Calculated properties

r²SCAN run on Bi2CoO6 (bismuth cobalt oxide) (space group P321) (remark: the magnetic order is undecided) finished: site magnetic moment (max.) = 0.09 μB, net magnetization = 0.02 T, magnitude of the spin polarization at the Fermi level = 12 %, ferromagnetic stabilization energy relative to the lowest competing magnetic order = 1 meV per magnetic atom
r²SCAN+U run on MnPd3O6 (manganese palladium oxide) (space group P2/m) (remark: the magnetic order is undecided) finished: site magnetic moment (max.) = 2.68 μB, net magnetization = 0.33 T, magnitude of the spin polarization at the Fermi level = 10 %, ferromagnetic stabilization energy relative to the lowest competing magnetic order = 1 meV per magnetic atom
r²SCAN run on beta-FeB (space group Pnma) finished: site magnetic moment (max.) = 2.19 μB, net magnetization = 0.00 T, magnitude of the spin polarization at the Fermi level = 0.00 %, ferromagnetic stabilization energy relative to the lowest competing magnetic order = -11 meV per magnetic atom [observed: ordered moment = 1.1 μB (for Fe, 4 K, magnetisation), saturation moment per atom = 0.56 μB (extrapolated to 0 K)]
r²SCAN run on Sr3Rh2 (space group Cmmm) finished: site magnetic moment (max.) = 0.29 μB, net magnetization = 0.04 T, magnitude of the spin polarization at the Fermi level = 0.00 %, ferromagnetic stabilization energy relative to the lowest competing magnetic order = 5 meV per magnetic atom
r²SCAN+U+rVV10 run on ZrVCl6 (zirconium vanadium chloride) (space group P-31c) (remark: the magnetic order is undecided) finished: site magnetic moment (max.) = 2.45 μB, net magnetization = 0.00 T, ferromagnetic stabilization energy relative to the lowest competing magnetic order = 0.0 meV per magnetic atom
r²SCAN run on ordered PuGa1.5Al0.5 (space group P63/mmc) finished: site magnetic moment (max.) = 5.08 μB, net magnetization = 0.00 T, magnitude of the spin polarization at the Fermi level = 0.00 %, ferromagnetic stabilization energy relative to the lowest competing magnetic order = -6 meV per magnetic atom
r²SCANh run on α-MnMoO4 (space group C2/m) finished: site magnetic moment (max.) = 4.15 μB, net magnetization = 0.00 T, ferromagnetic stabilization energy relative to the lowest competing magnetic order = -8 meV per magnetic atom
r²SCAN run on Mn2Fe21B6 (manganese iron boride) (space group Fm-3m) (remark: the magnetic order is undecided) finished: site magnetic moment (max.) = 3.81 μB, net magnetization = 1.61 T, magnitude of the spin polarization at the Fermi level = 29 %, ferromagnetic stabilization energy relative to the lowest competing magnetic order = -11 meV per magnetic atom
r²SCAN run on FeCr2S4 (space group C2/m) (remark: the magnetic order is undecided) finished: site magnetic moment (max.) = 3.35 μB, net magnetization = 0.20 T, ferromagnetic stabilization energy relative to the lowest competing magnetic order = -66 meV per magnetic atom [observed: FeCr2S4 (Fd-3m): ordered moment = 4.2 μB (powder, for Fe, neutron diffraction); FeCr2S4 (Fd-3m): net moment = 0.269 μB/atom (at 4.2 K, by magnetometry, on a single crystal)]
r²SCAN+rVV10 run on NdFe2Al (space group Pmma) (remark: 4f moments left out; the magnetic order is undecided) finished: site magnetic moment (max.) = 2.51 μB, net magnetization = 0.66 T, magnitude of the spin polarization at the Fermi level = 1 %, ferromagnetic stabilization energy relative to the lowest competing magnetic order = 1 meV per magnetic atom
r²SCAN run on Gd2CoSn6 (space group Cmmm) finished: site magnetic moment (max.) = 7.16 μB, net magnetization = 0.00 T, magnitude of the spin polarization at the Fermi level = 0.00 %, ferromagnetic stabilization energy relative to the lowest competing magnetic order = -9 meV per magnetic atom
r²SCAN run on La2GdO3 (lanthanum gadolinium oxide) (space group P-3m1) finished: site magnetic moment (max.) = 6.89 μB, net magnetization = 0.00 T, magnitude of the spin polarization at the Fermi level = 0.00 %, ferromagnetic stabilization energy relative to the lowest competing magnetic order = -12 meV per magnetic atom
r²SCAN run on Mg-Pd-Au compound MgPd7Au4 (space group P4/mmm) (remark: the magnetic order is undecided) finished: site magnetic moment (max.) = 0.09 μB, net magnetization = 0.02 T, magnitude of the spin polarization at the Fermi level = 7 %, ferromagnetic stabilization energy relative to the lowest competing magnetic order = 0.0 meV per magnetic atom
r²SCAN run on CrV2Te4 (chromium vanadium telluride) (space group C2/m) finished: site magnetic moment (max.) = 3.52 μB, net magnetization = 0.54 T, magnitude of the spin polarization at the Fermi level = 99 %, ferromagnetic stabilization energy relative to the lowest competing magnetic order = 10 meV per magnetic atom
r²SCAN run on eta-carbide-type Zr3Zn3O finished: site magnetic moment (max.) = 0.04 μB, net magnetization = 0.03 T, magnitude of the spin polarization at the Fermi level = 10 %
r²SCAN run on Sr2ScCrAsO3 (space group P4/nmm) finished: site magnetic moment (max.) = 3.11 μB, net magnetization = 0.00 T, magnitude of the spin polarization at the Fermi level = 0.00 %, ferromagnetic stabilization energy relative to the lowest competing magnetic order = -197 meV per magnetic atom
r²SCAN run on Fe-Co compound FeCo5 (space group Cmmm) finished: site magnetic moment (max.) = 2.95 μB, net magnetization = 2.09 T, magnitude of the spin polarization at the Fermi level = 56 %, ferromagnetic stabilization energy relative to the lowest competing magnetic order = 155 meV per magnetic atom
r²SCAN+U run on La2MgMoO6 (lanthanum magnesium molybdenum oxide) (space group P-1) finished: site magnetic moment (max.) = 1.07 μB, net magnetization = 0.00 T, ferromagnetic stabilization energy relative to the lowest competing magnetic order = -6 meV per magnetic atom
r²SCAN run on Fe-Co compound Fe9Co7 (space group Pm-3m) finished: site magnetic moment (max.) = 3.04 μB, net magnetization = 2.47 T, magnitude of the spin polarization at the Fermi level = 27 %, ferromagnetic stabilization energy relative to the lowest competing magnetic order = 115 meV per magnetic atom
r²SCAN+U run on LiSrWF8 (space group I-4) (remark: the magnetic order is undecided) finished: site magnetic moment (max.) = 0.50 μB, net magnetization = 0.08 T, ferromagnetic stabilization energy relative to the lowest competing magnetic order = 0.0 meV per magnetic atom
r²SCAN run on V-W-Ni compound VWNi6 (space group P4/mmm) (remark: the magnetic order is undecided) finished: site magnetic moment (max.) = 0.20 μB, net magnetization = 0.02 T, magnitude of the spin polarization at the Fermi level = 15 %, ferromagnetic stabilization energy relative to the lowest competing magnetic order = -3 meV per magnetic atom
r²SCAN run on PrCo3Ni2 (space group P6/mmm) (remark: 4f moments left out) finished: site magnetic moment (max.) = 1.87 μB, net magnetization = 0.78 T, magnitude of the spin polarization at the Fermi level = 68 %, ferromagnetic stabilization energy relative to the lowest competing magnetic order = 15 meV per magnetic atom
r²SCAN+U run on Li4Cr5Ti3O16 (lithium chromium titanium oxide) (space group Cm) finished: site magnetic moment (max.) = 2.47 μB, net magnetization = 0.59 T, ferromagnetic stabilization energy relative to the lowest competing magnetic order = 1 meV per magnetic atom
r²SCAN run on Nb-Fe-Ni compound NbFe3Ni12 (space group Im-3m) finished: site magnetic moment (max.) = 3.28 μB, net magnetization = 1.01 T, magnitude of the spin polarization at the Fermi level = 63 %, ferromagnetic stabilization energy relative to the lowest competing magnetic order = 34 meV per magnetic atom
r²SCAN run on AgNpSe2 (silver neptunium selenide) (space group P21/c) finished: site magnetic moment (max.) = 3.79 μB, net magnetization = 0.48 T, ferromagnetic stabilization energy relative to the lowest competing magnetic order = 2 meV per magnetic atom
r²SCAN run on Sc-Fe compound Sc3Fe (space group Cmcm) finished: site magnetic moment (max.) = 2.04 μB, net magnetization = 0.00 T, magnitude of the spin polarization at the Fermi level = 0.00 %, ferromagnetic stabilization energy relative to the lowest competing magnetic order = -55 meV per magnetic atom
r²SCAN run on Ca2VO3 (calcium vanadium oxide) (space group Immm) finished: site magnetic moment (max.) = 1.44 μB, net magnetization = 0.00 T, ferromagnetic stabilization energy relative to the lowest competing magnetic order = -111 meV per magnetic atom
HSE run on La3WO7 (lanthanum tungsten oxide) (space group Cmcm) finished: site magnetic moment (max.) = 0.46 μB, net magnetization = 0.07 T
r²SCAN+U run on NiTaO3 (nickel tantalum oxide) (space group P-1) finished: site magnetic moment (max.) = 0.96 μB, net magnetization = 0.00 T, ferromagnetic stabilization energy relative to the lowest competing magnetic order = -3 meV per magnetic atom
r²SCAN run on Sr3V3Sb2O14 (space group P-1) (remark: the magnetic order is undecided) finished: site magnetic moment (max.) = 0.14 μB, net magnetization = 0.04 T
r²SCAN run on BaLaCuO2(BO3) (space group P4bm) finished: site magnetic moment (max.) = 0.51 μB, net magnetization = 0.00 T
r²SCAN+rVV10 run on Ba4SnSb (barium tin antimonide) (space group I4mm) (remark: the magnetic order is undecided) finished: site magnetic moment (max.) = 0.09 μB, net magnetization = 0.03 T, magnitude of the spin polarization at the Fermi level = 10 %